Calculated properties

We ran r2SCAN+rVV10 on BaSbF in P4/nmm, tetragonal and found that its bandwidth of hyperbolic dispersion is 2.22 eV, its C*$_{ab}$ is 15, its perceptual lightness L* is 81, its CIELAB red–green component is 3, its CIE 1976 colour parameter b* is 14 and its minimum plasma energy over polarizations is 0.46 eV. When ZrBeB in P-6m2 is calculated with r2SCAN meta-GGA, the magnetization M is 0.00 μB/atom. We ran Boltzmann equation in r2SCAN+U on SrNiCo$_2$O$_6$ in P$\bar{3}$1m, trigonal (temperature: 300) and found that its r2SCAN BTE lattice thermal conductivity at room temperature, averaged over x, y and z is 34.45 W/m-K. When In$_4$SiS$_4$ in I$\bar{4}$, tetragonal is calculated with r2SCAN+rVV10, the V/N is 26.8 Å^3/atom. We ran r2SCAN with independent particles and HSE06's gap, at long wavelengths on γ′-GaSe in R-3m (gap: HSE06, wavelength: 589, thickness: 500) and found that its zero-frequency IPA refractive index n(0) is 2.71 and its zero-frequency birefringence at the independent-particle level is 0.031. Experimentally, GaSe (phase not stated) has a refractive index of 3 (at 514 nm) and a size of the birefringence of 0.35 (at 1000 nm, approximate value). When PtBe in P4/mmm, tetragonal is calculated with r2SCAN meta-GGA, the magnetization M is 0.00 μB/atom. When Mg(BF$_4$)F in Cmc2$_1$, orthorhombic is calculated with r2SCAN+rVV10, the calculated bandgap energy is 7.23 eV. When ScRhP in Pnma is calculated with r2SCAN+rVV10, the magnetization M is 0.00 μB/atom. We ran HSE06 hybrid DFT on BiSeI in Pnma, orthorhombic and found that its calculated bandgap energy is 1.59 eV. In the lab, it shows an optical gap of 1.29 eV (roughly, at an unstated temperature, by diffuse reflectance, on a single crystal). We ran r2SCAN+rVV10 on LiCu2Sn in P63/mmc and found that its ρ$_{calc}$ is 7.10 g/cm³, its energy relative to the most stable decomposition products is 16 meV atom⁻¹, its cohesive energy of the solid is 3.53 eV atom⁻¹ and its electronic DOS g(E$_F$) is 0.21 per eV per atom. When Ti2SiAs3 in P-4m2 is calculated with DFT (PBEsol), the electrical resistivity of a square nanowire 8 nm wide at room temperature is 42.3 uOhm cm. When Co2Si-type Sr$_2$Ge is calculated with r2SCAN+rVV10, the hole effective mass in the heaviest direction is 2.65 m_0, the splitting between the top two valence bands at the VBM is 0.01 eV, the minimum CB to CB+1 separation ΔE$_{min}$ around the CBM is 0.35 eV, the smallest separation ΔE$_{min}$ to the next band for near-edge hole states is 0.00 eV, the heavier-carrier mean m* is 0.62 m_0 and the electron–hole directional contrast is 5.6. When La$_3$Ga in Pm$\bar{3}$m, cubic is calculated with r2SCAN meta-GGA, the V/N is 30.0 Å^3/atom. When vacancy-ordered double perovskite K$_2$PdCl$_6$ in Fm$\bar{3}$m, cubic (temperature: 600, doping: 21) is calculated with a relaxation time of 10 fs in r2SCAN with spin-orbit coupling, the maximum n-type power factor at 600 K (τ = 10 fs) is 22.9 μW/(cm K²) and the maximum p-type power factor at 600 K (τ = 10 fs) is 47.5 μW/(cm K²). When BaAgP in P6$_3$/mmc, hexagonal (gap: HSE06, wavelength: 589, thickness: 500) is calculated with r2SCAN meta-GGA, the calculated Kane energy at the minimum direct band gap is 6.71 eV. We ran r2SCAN+rVV10 on KLi2Cu3As2 in R-3m and found that its formation energy from the elements is -0.39 eV atom⁻¹.